Calculated properties

## GaV2C MAX phase, fluorine dopant on a carbon site, 1 in 8
DFT (PBEsol) results
electronic density of states near the Fermi level (within about 0.4 eV): 0.633 states/eV per atom

## Sc3Y3MgSe8 (R-3m), neutral hydrogen interstitial, 30-atom cell
mBEEF results
electronic density of states near the Fermi level (within about 0.4 eV): 0.301 states/eV per atom

## Zn4Ag3CuHf4Mg4 (P-43m)
DFT (PBEsol) results
remark: doubtful
electronic density of states near the Fermi level (within about 0.4 eV): 0.374 states/eV per atom

## PdCuAl2 (P4/mmm), neutral Cu vacancy, 32-atom cell
AM05 results
electronic density of states near the Fermi level (within about 0.4 eV): 0.216 states/eV per atom

## IrCo3Si2 (Pmc21), neutral O interstitial, 24-atom cell
r2SCAN+rVV10 results
electronic density of states near the Fermi level (within about 0.4 eV): 0.564 states/eV per atom
spin polarisation near the Fermi level: -27.87 %
total spin moment m_s of the cell: 10.37 μB
largest atomic spin magnetic moment: 1.379 μB

## Cr2SrAs2 (I4/mmm)
DFT (PBEsol) results
remark: not the ground state
electronic density of states near the Fermi level (within about 0.4 eV): 0.880 states/eV per atom
spin polarisation near the Fermi level: 9.63 %
largest atomic spin magnetic moment: 1.851 μB
measured: ordered moment = 1.9 μB (for Cr, give or take 0.1, at 12 K, by neutron diffraction, on a polycrystal)

## NiPdCo2Ge8 (C2)
DFT (PBEsol) results
electronic density of states near the Fermi level (within about 0.4 eV): 0.314 states/eV per atom
energy of mixing ΔE_mix (reference states: Co3NiGe8 and Pd3NiGe8, both in space group C2): 8.538 meV atom⁻¹

## Sn4AgAuPd2 (P2/m), neutral palladium vacancy defect (next to 2 Ag and 6 Sn), 32-atom cell
DFT (r2SCAN) results
electronic density of states near the Fermi level (within about 0.4 eV): 0.372 states/eV per atom